First-principles data

[r2SCAN+D3(BJ)] CS2 [No. 136] (remark: without LO-TO splitting): highest optical phonon frequency at Γ = 1543 cm⁻¹ [lab value: CS2 (Cmce): highest zone-centre phonon = 1530 cm⁻¹ (ATR infrared)]